{"formula": "SiNF", "sg": "Pca21, no. 29", "case": "(0 1 0)-oriented surface", "xc": "r2SCAN+D4", "surface energy [J/m2]": 0.2}
{"formula": "Mg2P2Se6", "sg": "R-3, no. 148", "xc": "r2SCAN+rVV10", "volume [Å³/atom]": 24, "measured": "volume 23.91 Å³/atom (diffraction)"}
{"formula": "Na2ZnAc2S5", "sg": "P63mc, no. 186", "xc": "r2SCAN+rVV10", "density [g/cm³]": 4.70, "cohesive energy [eV/atom]": 4.50}
{"formula": "Ba2CdP2", "sg": "Cmc21", "xc": "DFT-r2SCAN", "shear modulus [GPa]": 24, "Young's modulus [GPa]": 61}
{"formula": "Ba4Fe3TiO12", "sg": "P3m1, no. 156", "xc": "DFT-r2SCAN", "remark": "the magnetic order is undecided", "magnetic moment [μB/atom]": 0.2}
{"formula": "NH4FeBr3", "sg": "P1", "xc": "r2SCAN+rVV10", "density [g/cm³]": 3.61, "energy above competing phases [meV/atom]": 2, "cohesive energy [eV/atom]": 3.24}
{"formula": "IrTe6Br3", "sg": "R-3c, no. 167", "xc": "r2SCAN+D4", "magnetic moment [μB/atom]": 0.0}
{"formula": "magnesium hexafluorozirconate", "sg": "Fm-3m, no. 225", "xc": "an optimally tuned hybrid (PBE-based, with a spin-orbit correction)", "calculated excess of the least direct gap over the band gap, by the optimally tuned hybrid [eV]": 0.00}
{"formula": "bismuth(III) phosphate", "sg": "I-42m, no. 121", "xc": "DFT-r2SCAN", "magnetic moment [μB/atom]": 0.0}
{"formula": "Rb2CuAs", "sg": "Cmcm, no. 63", "xc": "DFT-PBE", "density [g/cm³]": 3.97, "energy above competing phases [meV/atom]": -20, "cohesive energy [eV/atom]": 2.32}
{"formula": "VSiO4", "sg": "I41md, no. 109", "xc": "r2SCAN+U", "volume [Å³/atom]": 9}
{"formula": "anticotunnite lithia", "xc": "DFT-PBE", "density [g/cm³]": 2.10, "energy above competing phases [meV/atom]": 87, "cohesive energy [eV/atom]": 3.87, "measured": "Li2O (Fm-3m): density 2.013 g/cm³ (given as specific gravity), cohesive energy 4.16 eV per atom"}
{"formula": "HfCuSn", "sg": "P63mc, no. 186", "xc": "DFT-PBE", "volume [Å³/atom]": 19}
{"formula": "La2Ni2InH5", "sg": "P4/mbm", "xc": "DFT-r2SCAN", "density [g/cm³]": 6.48, "energy above competing phases [meV/atom]": 130, "cohesive energy [eV/atom]": 3.55, "states at Fermi level [per eV per atom]": 0.53}
{"formula": "LaCo2Sb2", "sg": "P4/nmm, no. 129", "xc": "DFT-PBE", "formation energy [eV/atom]": -0.5}
{"formula": "MnNb3O6", "sg": "C2/m, no. 12", "xc": "r2SCAN+U", "lesser of the donor's d share of the valence edge and the acceptor's d share of the conduction edge [%]": 1}
{"formula": "Ta4O5", "sg": "Cmmm, no. 65", "xc": "DFT-r2SCAN", "density [g/cm³]": 12.15, "energy above competing phases [meV/atom]": 47, "cohesive energy [eV/atom]": 7.45, "states at Fermi level [per eV per atom]": 0.23}
{"formula": "NbMoF6", "sg": "P4/mmm, no. 123", "xc": "r2SCAN+U", "density [g/cm³]": 3.58, "energy above competing phases [meV/atom]": 125, "states at Fermi level [per eV per atom]": 0.16}
{"formula": "RbSc(SeO4)2", "sg": "P-3, no. 147", "xc": "G0W0 with the Bethe-Salpeter equation (from r2SCAN)", "calculated optical gap by G0W0 and the Bethe-Salpeter equation [eV]": 5.66, "energy of the lowest direct exciton by G0W0 and the Bethe-Salpeter equation [eV]": 5.75, "calculated binding energy of the exciton that the optical gap counts [eV]": 2.01}
{"formula": "Lu2FeNi3Al2", "sg": "Pn-3m, no. 224", "xc": "DFT-r2SCAN", "density [g/cm³]": 8.94, "energy above competing phases [meV/atom]": 160, "cohesive energy [eV/atom]": 4.69, "states at Fermi level [per eV per atom]": 0.75}
{"formula": "Cr2MoO6", "sg": "P312, no. 149", "xc": "DFT-PBE", "volume [Å³/atom]": 10}
{"formula": "ordered Rb0.5Na0.5AlH2", "sg": "P21/m, no. 11", "xc": "DFT-HSE06", "calculated band gap [eV]": 1.4}
{"formula": "Sr2As2O2Se3", "sg": "C2/c, no. 15", "xc": "DFT-HSE06", "calculated band gap [eV]": 2.3}
{"formula": "Lu2TiO5", "sg": "C2/m", "xc": "DFT-r2SCAN", "formation energy [eV/atom]": -3.7}